Calculated properties

Calculations on ordered Sn0.5Si0.5O2 (Cmmm, no. 65) (+1% uniaxial strain along [100]) with MACE-MPA-0 (machine-learned potential) yield a V/N of 10.3 A^3/atom.
With r²SCAN, we obtain for AlBN2 (P3m1) a V/N of 8.2 A^3/atom.
With PW91, we obtain for ordered W0.5Mo0.5N (P-3m1, no. 164) (remark: doubtful: it includes the strain energy of another functional's geometry) a formation energy from the elements of -0.34 eV per atom.
With MACE-MPA-0+D3(BJ) (machine-learned potential), we obtain for ScGaO3 (R3c, no. 161) a formation energy from the elements of -2.89 eV per atom.
Calculations on ordered Sc0.6In0.4N (I4/mmm, no. 139) with r²SCAN yield a calculated Eg^dir of 1.000 eV.
With r²SCAN, we obtain for W3Mo5N8 (P3m1) (+2.4% uniaxial strain along [0001], other dimensions held) a DOS within ~0.4 eV of EF of 0.367 states/eV per atom and a uniaxial tensile stress (negative in compression) of 17.08 GPa.
With PET-OMat-S (machine-learned potential), we obtain for Sn3CuAu2 (P-3m1, no. 164) (+1.5% uniaxial strain along [0001]) a strain energy per atom of 1.233 meV atom⁻¹ and a uniaxial tensile stress (negative in compression) of 1.155 GPa.
With revPBE, we obtain for Ni2CoSi6 (Cmcm, no. 63) (remark: doubtful: it includes the strain energy of another functional's geometry) an energy difference ΔE with respect to the I4/mmm ordered configuration of -2.248 meV atom⁻¹.
Calculations on barium iron molybdate (P4/mmm, no. 123) (P4/mmm order with 33% unlike pairs) with PBEsol yield a DOS within ~0.4 eV of EF of 0.311 states/eV per atom, a DOS spin polarization near EF of -23.23 %, a maximum local spin moment of 3.331 μB and an energy difference ΔE with respect to the Fm-3m ordered configuration of 36.41 meV atom⁻¹. Experimentally, Ba2FeMoO6 (Fm-3m) has an ordered moment of 4.1 μB (for Fe, give or take 0.1, at 10 K, by neutron diffraction, on a powder).
With PBEsol, we obtain for Zn2Mg2STe3 (Pm, no. 6) (+0.8% biaxial strain in the (001) plane) an a-axis length of 7.421 Å, a lattice parameter b of 4.306 Å, a length of lattice vector c of 7.478 Å, a theoretical density of 4.369 g/cm3, a mean nearest-neighbour distance of 2.557 Å and a minimum first-shell coordination distance d_min of Mg of 2.491 Å.
Calculations on rorisite (CaFCl) (P4/nmm, no. 129) (+2.4% biaxial strain in the (100) plane) with PET-MAD-S 1.6 (machine-learned potential) yield a strain energy per atom of 5.311 meV atom⁻¹ and an average of the two in-plane principal stresses (tension taken as positive) of 2.017 GPa.
With r²SCAN, we obtain for Al3PAsSb (P3m1) a lowest Γ-point phonon frequency excluding acoustic modes (imaginary reported as negative) of 59.12 cm⁻¹.
With rev-vdW-DF2, we obtain for ScYN2 (Cm, no. 8) (remark: doubtful: so small a gap may close between the k-points) a calculated energy gap of 0.04 eV.
Calculations on TiIrSi4 (R-3m, no. 166) (at 2 GPa) with PBE yield a calculated energy gap of 0.00 eV.
With r²SCAN, we obtain for defect chalcopyrite cadmium gallium selenide (+4.5% biaxial strain in the (001) plane, other dimensions held) a hole eff. mass (directional harmonic avg.) of 0.501 m_0, a strain energy per atom of 23.95 meV atom⁻¹ and an average of the two in-plane principal stresses (tension taken as positive) of 2.979 GPa.
With PBEsol, we obtain for NiPt2Co (Pmmm, no. 47) (+3% biaxial strain in the (100) plane) a DOS within ~0.2 eV of EF of 1.199 states/eV per atom, a Fermi velocity averaged over the Fermi surface of 3.074 10⁵ m/s, a DOS spin polarization near EF of -54.68 %, a maximum local spin moment of 1.939 μB, a strain energy per atom of 32.48 meV atom⁻¹ and an average of the two in-plane principal stresses (tension taken as positive) of 12.98 GPa.
With LDA, we obtain for Ni3Mn3SbP2 (P-6, no. 174) (+2.4% biaxial strain in the (0001) plane) a DOS within ~0.2 eV of EF of 0.716 states/eV per atom, a DOS spin polarization near EF of -65.57 % and a maximum local spin moment of 2.235 μB.
With PBE, we obtain for ordered Sr0.5Ca0.5O (R-3m, no. 166) (at 4 GPa) a V/N of 15.2 A^3/atom.
Calculations on copper(II) chloride (Fm-3m, no. 225) with PET-OMat-S (machine-learned potential) (remark: doubtful: it includes the strain energy of another functional's geometry) yield an energy difference ΔE with respect to the R-3m phase of 395.9 meV atom⁻¹.
With HSE06@PBE, we obtain for β-NaFeO2-type zinc germanium nitride a calculated energy gap of 3.17 eV. Measurements on ZnGeN2 (Pna21) find a band gap of 3.2 eV (powder, diffuse reflectance at room temperature).
Calculations on epsilon-TiH2 (I4/mmm) with LAK yield a bulk resistivity × MFP, c direction of 15.73 10⁻¹⁶ Ω m² and an E − E_fluorite of -4.33 meV atom⁻¹.
With PBE, we obtain for ordered W0.75Mo0.25S2 (P-6m2, no. 187) (at 4 GPa) a calculated energy gap of 0.62 eV. Measurements on W0.75Mo0.25S2 (alloy, P63/mmc) find an optical gap of 1.9 eV (1 layer, reflectance contrast at room temperature).
Calculations on Ni2CoFe (Pmma, no. 51) (-0.8% biaxial strain in the (001) plane) with MACE-MPA-0 (machine-learned potential) yield a V/N of 11.1 A^3/atom.
With PBE, we obtain for MoNbSSe3 (P3m1, no. 156) (+1% uniaxial strain along [1-100]) a DOS within ~0.2 eV of EF of 0.454 states/eV per atom.